First-principles data

HfWO4 in P4/mmm, +1.5% uniaxial strain along [001] / DFT-PBEsol / lattice constant a: 3.530 Å / lattice constant c: 4.940 Å / density: 11.50 g/cm³ / mean distance to the nearest neighbour: 2.137 Å / shortest distance from Hf to its first shell of neighbours: 2.181 Å / longest distance from Hf to its first shell of neighbours: 2.181 Å
SnGeO2 in P4/nmm / rev-vdW-DF2 / lattice constant a: 3.730 Å / lattice constant c: 9.223 Å / density: 5.781 g/cm³ / mean distance to the nearest neighbour: 2.165 Å / shortest distance from Sn to its first shell of neighbours: 2.218 Å / longest distance from Sn to its first shell of neighbours: 2.218 Å
spinel Si3N4 / DFT-PBEsol / lattice constant a: 7.746 Å / density: 4.010 g/cm³ / mean distance to the nearest neighbour: 1.807 Å / shortest distance from Si to another atom: 1.777 Å; vs measured: a = 7.738 Å (spinel-type high-pressure modification), density = 4.03 g/cm³ (γ, spinel)
AlGaIn2As3P in Cm, -1.2% biaxial strain parallel to (001) / DFT-PBEsol / lattice constant a: 13.47 Å / lattice constant b: 4.068 Å / lattice constant c: 7.182 Å / density: 4.975 g/cm³ / mean distance to the nearest neighbour: 2.444 Å / shortest distance from P to its first shell of neighbours: 2.359 Å
Ge3SiC2 in P3m1 / r2SCAN+rVV10 / lattice constant a: 3.045 Å / lattice constant c: 11.45 Å / density: 4.876 g/cm³ / mean distance to the nearest neighbour: 1.976 Å
NbSiC2 in P63mc, at 6 GPa / DFT-PBE / lattice constant a: 3.174 Å / lattice constant c: 11.05 Å / density: 4.997 g/cm³ / mean distance to the nearest neighbour: 1.947 Å / mean distance from the Nb site to its 4 nearest neighbours: 2.071 Å
β-Ta in P42/mnm, +0.5% biaxial strain parallel to (001) / DFT-PBE / lattice constant a: 10.30 Å / lattice constant c: 5.311 Å / density: 16.01 g/cm³ / mean distance to the nearest neighbour: 2.740 Å / shortest distance from Ta to its first shell of neighbours: 2.650 Å / longest distance from Ta to its first shell of neighbours: 3.384 Å; vs measured: unstrained Ta (β, P42/mnm): a = 10.194, c = 5.313 Å, density = 16.326 g/cm³
TmCr2B in P6222 / DFT-PBE / lattice constant a: 5.476 Å / lattice constant c: 6.638 Å
cubic VSrO3 in Pm-3m, ferromagnetic (001) sheets with alternating magnetization / DFT-PBEsol / lattice constant a: 3.812 Å / density: 5.593 g/cm³ / mean distance to the nearest neighbour: 2.063 Å; vs measured: VSrO3 (cubic perovskite, Pm-3m): a = 3.842 Å (powder X-ray diffraction)
ZrHfSi2 in Pmc21, +1.6% biaxial strain parallel to (010) / DFT-PBE / lattice constant a: 3.858 Å / lattice constant b: 5.243 Å / lattice constant c: 7.073 Å / density: 7.566 g/cm³ / mean distance to the nearest neighbour: 2.614 Å / shortest distance from Hf to its first shell of neighbours: 2.732 Å
VCrS4 in P-6m2 / PBE+D3(BJ) / lattice constant a: 3.075 Å / lattice constant c: 11.69 Å / density: 4.012 g/cm³ / mean distance to the nearest neighbour: 2.310 Å / shortest distance from Cr to its first shell of neighbours: 2.293 Å / longest distance from Cr to its first shell of neighbours: 2.293 Å
PdLi2O2 in Immm, +1% biaxial strain parallel to (100) / DFT-PBE / lattice constant a: 3.009 Å / lattice constant b: 3.834 Å / lattice constant c: 9.348 Å / density: 4.689 g/cm³ / mean distance to the nearest neighbour: 1.988 Å / shortest distance from O to its first shell of neighbours: 1.970 Å; vs measured: PdLi2O2 (Immm): a = 2.975, b = 3.74, c = 9.354 Å (diffraction, on the paper's own axes); unstrained PdLi2O2 (Li2CuO2 type, Immm): density = 4.85 g/cm³ (single crystal, X-ray density, single-crystal X-ray diffraction)
NbSe2Br2 in C2/m, +2.4% biaxial strain parallel to (001) / PBE+D3(BJ) / lattice constant a: 6.761 Å / lattice constant b: 11.96 Å / lattice constant c: 6.943 Å / density: 5.242 g/cm³ / mean distance to the nearest neighbour: 2.558 Å / shortest distance from Br to its first shell of neighbours: 2.776 Å; vs measured: NbSe2Br2 (C2/m): a = 6.662, b = 11.677, c = 7.083 Å (293 K, X-ray diffraction, on the paper's own axes)
HfOs in Pm-3m / DFT-PBE / lattice constant a: 3.254 Å / density: 17.76 g/cm³ / mean distance to the nearest neighbour: 2.818 Å; vs measured: a = 3.239 Å (diffraction)
Mn4Er7C9 in C2/m / DFT-PBE / lattice constant a: 11.21 Å / lattice constant b: 4.951 Å / lattice constant c: 11.21 Å / β of the conventional cell: 110.1 °
LaYSc2O6 in P-3m1, +0.75% biaxial strain in the (0001) plane / DFT (LDA) / lattice constant a: 3.639 Å / lattice constant c: 11.94 Å / density: 5.015 g/cm³ / mean distance to the nearest neighbour: 2.079 Å / shortest distance from O to its first shell of neighbours: 1.978 Å / longest distance from O to its first shell of neighbours: 2.101 Å
HfTiC2 in P4/mmm / DFT-PBE / lattice constant a: 3.199 Å / lattice constant c: 4.507 Å / density: 9.014 g/cm³ / mean distance to the nearest neighbour: 2.254 Å
CuRhCs4C4 in P-3m1 / DFT-PBEsol / lattice constant a: 5.634 Å / lattice constant c: 10.13 Å / density: 4.449 g/cm³ / mean distance to the nearest neighbour: 2.210 Å / shortest distance from C to its first shell of neighbours: 1.281 Å / longest distance from C to its first shell of neighbours: 1.281 Å
CuPdCo in P-3m1 / DFT-PBEsol / lattice constant a: 2.610 Å / lattice constant c: 12.54 Å / density: 10.28 g/cm³ / mean distance to the nearest neighbour: 2.550 Å / shortest distance from Cu to its first shell of neighbours: 2.499 Å / longest distance from Cu to its first shell of neighbours: 2.636 Å
Bi3NiSr3 in Cmce / DFT-PBE / lattice constant a: 20.50 Å / lattice constant b: 6.957 Å / lattice constant c: 13.73 Å
NbScBa2O6 in P4/mmm, uniaxial strain ∥ [110]: +0.5% / DFT-r2SCAN / lattice constant a: 4.124 Å / lattice constant c: 8.295 Å / density: 5.986 g/cm³ / mean distance to the nearest neighbour: 2.175 Å / shortest distance from Nb to its first shell of neighbours: 1.937 Å / longest distance from Nb to its first shell of neighbours: 2.062 Å
Al2Mo in Cmmm / DFT-r2SCAN / lattice constant a: 4.093 Å / lattice constant b: 12.04 Å / lattice constant c: 3.653 Å / density: 5.530 g/cm³ / mean distance to the nearest neighbour: 2.612 Å
Co10TiCa in P6/mmm / DFT-PBE (remark: doubtful) / lattice constant a: 4.774 Å / lattice constant c: 7.961 Å / density: 7.159 g/cm³ / mean distance to the nearest neighbour: 2.460 Å / shortest distance from Ca to its first shell of neighbours: 2.756 Å / longest distance from Ca to its first shell of neighbours: 2.756 Å
Al2InP3 in Pmm2 / DFT-r2SCAN / lattice constant a: 3.964 Å / lattice constant b: 11.91 Å / lattice constant c: 5.608 Å / density: 3.283 g/cm³ / mean distance to the nearest neighbour: 2.397 Å / shortest distance from P to its first shell of neighbours: 2.361 Å
Na5SbF2 in P4/mmm, at 12 GPa / PBE+D3(BJ) / lattice constant a: 4.314 Å / lattice constant c: 6.852 Å / density: 3.577 g/cm³ / mean distance to the nearest neighbour: 2.267 Å / mean distance from the Sb site to its 12 nearest neighbours: 2.988 Å
Ga3Al2Sb5 in R3m, +1.5% biaxial strain in the (0001) plane / DFT-PBE / lattice constant a: 4.467 Å / lattice constant c: 53.47 Å / density: 4.701 g/cm³ / mean distance to the nearest neighbour: 2.698 Å / shortest distance from Al to its first shell of neighbours: 2.699 Å / longest distance from Al to its first shell of neighbours: 2.721 Å
β-Ga2O3, uniaxial strain ∥ [010]: +1% / DFT-PBEsol / lattice constant a: 12.22 Å / lattice constant b: 3.081 Å / lattice constant c: 5.815 Å / density: 5.859 g/cm³ / mean distance to the nearest neighbour: 1.868 Å / shortest distance from O to its first shell of neighbours: 1.840 Å; vs measured: Ga2O3 (C2/m): a = 4.982, c = 13.433 Å (298 K, on the paper's own axes); unstrained Ga2O3 (beta, C2/m): density = 5.88 g/cm³
Al2PAs in R3m, at 1 GPa / DFT-PBE / lattice constant a: 3.954 Å / lattice constant c: 19.38 Å / density: 3.034 g/cm³ / mean distance to the nearest neighbour: 2.400 Å
Sn3Ge5 in P3m1, +1% biaxial strain in the (0001) plane / DFT-PBEsol / lattice constant a: 4.283 Å / lattice constant c: 13.86 Å / density: 5.427 g/cm³ / mean distance to the nearest neighbour: 2.555 Å / shortest distance from Ge to its first shell of neighbours: 2.462 Å / longest distance from Ge to its first shell of neighbours: 2.636 Å
NiCoFe2 in P4/mmm, -1% biaxial strain parallel to (001) / DFT-PBEsol / lattice constant a: 2.841 Å / lattice constant c: 5.418 Å / density: 8.708 g/cm³ / mean distance to the nearest neighbour: 2.420 Å / shortest distance from Co to its first shell of neighbours: 2.418 Å / longest distance from Co to its first shell of neighbours: 2.841 Å
Nb6Ni16Ge6Si in Fm-3m / DFT-PBE / lattice constant a: 11.43 Å
CdMgSSe in Pmm2 / DFT-r2SCAN / lattice constant a: 4.175 Å / lattice constant b: 4.194 Å / lattice constant c: 5.871 Å / density: 4.003 g/cm³ / mean distance to the nearest neighbour: 2.515 Å